Calculated properties

cubic magnesium phosphide (Mg3P2) (space group Pn-3m), +1.5% biaxial strain in the (111) plane
functional: SevenNet-0 (machine-learned potential)
wavenumber of the lowest-lying optical phonon at the Brillouin zone centre (negative if imaginary): 74.87 cm^-1

NiBrI (space group R3m)
functional: vdW-DF-C09
computed bandgap energy: 0.24 eV

wurtzite GaP
functional: HSE06
computed bandgap energy: 2.10 eV
measured: GaP (P63mc): band gap = 2.19 eV (nanostructure, film, 10 K, photoluminescence excitation)

orthorhombic Hf3GeO8 (space group Cmmm)
functional: r2SCAN
volume: 10.3 A^3/atom

La2Ti2O7 (space group Cmc21), -0.5% biaxial strain in the (010) plane
functional: SevenNet-l3i5+D3(BJ) (machine-learned potential)
wavenumber of the lowest-lying optical phonon at the Brillouin zone centre (negative if imaginary): 40.35 cm^-1

rhombohedral ordered Sn0.4Si0.6 (space group R-3m)
functional: PET-OMat-S (machine-learned potential)
remark: without LO-TO splitting
maximum zone-center phonon frequency (no LO-TO splitting): 454 cm^-1

SiSbAsO7 (space group P63), at 10 GPa
functional: PBE
volume: 12.6 A^3/atom

orthorhombic Mn-Pd-Pt-Ni compound Mn2PdPtNi4 (space group Pmm2)
functional: LDA
total magnetic moment per atom: 1.10 μB per atom